[optB88-vdW] B2 TiCo in Pm-3m: bulk modulus = 172 GPa [experiment: bulk modulus 154 GPa]
[r2SCAN with independent particles and HSE06's gap, where absorption reaches 1 per μm] Ag₇AsS₆ in P2₁3, at the r2SCAN geometry: theoretical optical gap = 1.52 eV